- Fr$_{2}$CuI$_{4}$ in P2$_{1}$/m: r²SCAN+rVV10 atomic volume 43.9 Å3/atom
- ZrTaTe4 in P-3m1: r²SCAN+rVV10 atomic volume 28.9 Å3/atom
- C$_{14}$H$_{9}$ClN$_{2}$O$_{2}$ in P2$_{1}$: r²SCAN+rVV10 atomic volume 10.2 Å3/atom
- TiNi2Ga2 in Pmmn: DFT-r2SCAN atomic volume 14.0 Å3/atom
- YPd$_{2}$Si in Pnma: DFT-r2SCAN atomic volume 17.5 Å3/atom
- IrCuGa$_{4}$ in I4$_{1}$/amd: DFT-r2SCAN atomic volume 16.4 Å3/atom
- ordered Zr$_{0.25}$Ti$_{0.75}$N in Pm$\bar{3}$m: DFT-r2SCAN atomic volume 10.2 Å3/atom
- BaPb$_{2}$CdBr$_{8}$ in P2/m: r²SCAN+rVV10 atomic volume 35.6 Å3/atom
- Mn$_{3}$NiPt$_{4}$ in Cmmm: DFT-r2SCAN atomic volume 14.3 Å3/atom
- NH$_{4}$La(C$_{2}$O$_{4}$)(SO$_{4}$)·H$_{2}$O in P2$_{1}$/c: r²SCAN+rVV10 atomic volume 10.2 Å3/atom
- Zr$_{5}$TiZn$_{3}$ in P6$_{3}$/mcm: DFT-r2SCAN atomic volume 19.6 Å3/atom
- Ca$_{3}$SiN in Pm$\bar{3}$m: DFT-r2SCAN atomic volume 21.9 Å3/atom
- ZrIrPt$_{2}$ in P4/mmm: DFT-r2SCAN atomic volume 15.9 Å3/atom
- InPuSn2Br8 in P2/m: r²SCAN+rVV10 atomic volume 35.7 Å3/atom
- Co$_{5}$Al$_{2}$SiB$_{2}$ in P4/mbm: DFT-r2SCAN atomic volume 9.8 Å3/atom
- CaBi$_{4}$ in C2/c: r²SCAN+rVV10 atomic volume 31.9 Å3/atom
- Ca$_{3}$Cu$_{4}$Zn$_{4}$ in I$\bar{4}$3m: DFT-r2SCAN atomic volume 18.9 Å3/atom
- Ag$_{2}$CuCdCl$_{6}$ in P1: DFT-r2SCAN atomic volume 22.7 Å3/atom
- LaCo$_{2}$In$_{5}$ in Immm: DFT-r2SCAN atomic volume 21.8 Å3/atom
- tetragonal palladium oxide in P4$_{2}$/mmc: DFT-r2SCAN atomic volume 12.5 Å3/atom; vs measured: volume 12.23 Å³/atom (diffraction)
- RbCe2CuTe4 in Cmcm: r²SCAN+rVV10 atomic volume 34.2 Å3/atom
- Pb$_{2}$NiCl$_{6}$ in P2$_{1}$/c: r²SCAN+U+rVV10 atomic volume 24.1 Å3/atom
- HfZrTiNi$_{4}$As$_{4}$ in Pm: DFT-r2SCAN atomic volume 15.5 Å3/atom
- Zr$_{3}$Ni$_{2}$Si$_{3}$ in Cmcm: DFT-r2SCAN atomic volume 15.6 Å3/atom
- CaIrZn$_{3}$ in P4/nmm: DFT-r2SCAN atomic volume 19.2 Å3/atom
- ScCuZn$_{4}$ in Pmma: DFT-r2SCAN atomic volume 15.3 Å3/atom
- Mg$_{2}$Zn$_{2}$Ga$_{7}$ in C2/m: DFT-r2SCAN atomic volume 18.1 Å3/atom
- HfNb$_{2}$Ga$_{2}$ in P4/mbm: DFT-r2SCAN atomic volume 17.4 Å3/atom
- Ca$_{6}$PdAg$_{5}$ in Cmmm: DFT-r2SCAN atomic volume 24.4 Å3/atom
- Nb$_{5}$Mo$_{5}$Si$_{6}$ in Cm: DFT-r2SCAN atomic volume 15.1 Å3/atom
- MoSi2-type Hf2Cu in I4/mmm: DFT-r2SCAN atomic volume 18.5 Å3/atom; vs measured: volume 18.64 Å³/atom (diffraction)
- Ba$_{3}$ZnO in Pm$\bar{3}$m: r²SCAN+rVV10 atomic volume 32.0 Å3/atom